- Au2BrI [P42cm]: rVV10 mean atomic volume 30 Å^3/atom
- SnC5Si2 [I-4]: SevenNet-0 (machine-learned potential) mean atomic volume 10 Å^3/atom
- Ni7Ti6 [R-3m]: r2SCAN+rVV10 mean atomic volume 13 Å^3/atom
- Zn2HgMgTe4 [P3m1]: PET-OMat-S+D3(BJ) (machine-learned potential) mean atomic volume 31 Å^3/atom
- GaAlSe2 [Cm]: LDA mean atomic volume 24 Å^3/atom
- AgLaSb2 [P4/nmm]: PBEsol mean atomic volume 26 Å^3/atom
- SrCa3Cu4 [P3m1]: SevenNet-l3i5 (machine-learned potential) mean atomic volume 28 Å^3/atom
- Ni2TiZrGe2 [R3m]: PBEsol mean atomic volume 16 Å^3/atom
- ZnMg3Cd4S2Te6 [Cm]: r2SCAN mean atomic volume 31 Å^3/atom
- Ni2Si [I4/mmm]: r2SCAN+rVV10 mean atomic volume 12 Å^3/atom; vs measured: Ni2Si (P63/mmc): volume = 10.22 Å³/atom (diffraction)
- Ag2Al2TeSe3 [C2]: PBEsol mean atomic volume 25 Å^3/atom
- Hg4MgS4Se [Imm2]: r2SCAN mean atomic volume 26 Å^3/atom
- BiSrO2Br [P21/m]: r2SCAN+D3(BJ)-ATM mean atomic volume 23 Å^3/atom; vs measured: BiSrO2Br (Cmcm): volume = 20.88 Å³/atom (diffraction)
- Rh2CoSeS3 [R-3m]: PBEsol mean atomic volume 16 Å^3/atom
- GeSeTe [P21/m]: r2SCAN+rVV10 mean atomic volume 27 Å^3/atom
- Ir2Pt [Cmcm]: PBEsol mean atomic volume 14 Å^3/atom
- Pt2PdGe4 [R-3m]: r2SCAN mean atomic volume 18 Å^3/atom
- TiHfSr2O6 [I4/m]: HSE06 mean atomic volume 13 Å^3/atom
- Sn2Sr4SbP3 [Cm]: PBEsol mean atomic volume 28 Å^3/atom
- AgYS2 [C2]: HSE06 mean atomic volume 22 Å^3/atom
- Mo2TaC [P63/mmc]: PET-OMat-S (machine-learned potential) mean atomic volume 14 Å^3/atom
- Ni2SnSe3 [P-3m1]: GAM mean atomic volume 21 Å^3/atom
- Mo4W3Nb2 [P-3m1]: PET-OMat-S (machine-learned potential) mean atomic volume 16 Å^3/atom
- Zn3Cd3S2Te4 [Pm]: PET-OMAD-S (machine-learned potential) mean atomic volume 28 Å^3/atom